Computed values

AlPtMn in P6_3/mmc, no. 194 | LAK | V/N: 15.3 Å3/atom
PbCoC2O6 in R-3m | SevenNet-l3i5 (machine-learned potential) (remark: without LO-TO splitting) | top zone-centre optical mode: 1353 cm⁻¹
AlGa4As2Sb3 in Imm2, no. 44, (100) biaxial strain, ε = +2% | CAM-B3LYP | calculated lowest direct band-gap energy E_dir: 3.175 eV
Ga2CuInTe4 in I-42m, no. 121 | DFT (PBEsol) | density of states N(E) averaged over approximately EF ± 0.2 eV: 0.564 states/eV per atom
TaAl2N3O in Immm, no. 71 | r2SCAN meta-GGA | ρ: 5.782 g/cc | average nearest-neighbor distance ⟨dNN⟩: 1.845 Å | lattice parameter along the a axis: 3.816 Å | cell length b: 4.179 Å | cell parameter along the c axis: 10.55 Å | mean first-shell distance ⟨R⟩ for the Al site: 1.752 Å
In2Na2S3Te in C2, no. 5, cell parameters taken from Ag2In2S3Te | HSE06 hybrid DFT | calculated electronic band gap: 2.91 eV
Nb3Cr5 in Im-3m | HSE06 hybrid DFT (remark: doubtful: it includes the strain energy of another functional's geometry) | formation energy from the elements: 0.75 eV atom⁻¹
PdCuAsO in P4/nmm, -0.75% biaxial strain in the (001) plane | r2SCAN meta-GGA | lattice parameter along the a axis: 3.888 Å | cell parameter along the c axis: 8.680 Å | ρ: 6.603 g/cc | average nearest-neighbor distance ⟨dNN⟩: 2.222 Å | shortest O–neighbor distance in the first coordination shell: 1.972 Å | longest O–neighbour distance in the first coordination sphere: 1.972 Å
TaFePb2O6 in P4/mmm, no. 123 | LDA+U (remark: not the ground state) | max. atomic spin moment ms: 4.194 Bohr magnetons; vs experimental value: TaFePb2O6 (alloy, R3m): ordered moment = 3.08 μB (for Fe, 10 K, neutron powder diffraction)
LuHBrI in P-3m1, no. 164 | rev-vdW-DF2 | V/N: 23.0 Å3/atom
PbSnTe2 in Pmmm | PET-OMat-S (machine-learned potential) | ΔE vs. Pmm2 order: 0.427 meV atom⁻¹
Zn5HgTe6 in P3m1, no. 156 | r2SCAN meta-GGA | V/N: 29.6 Å3/atom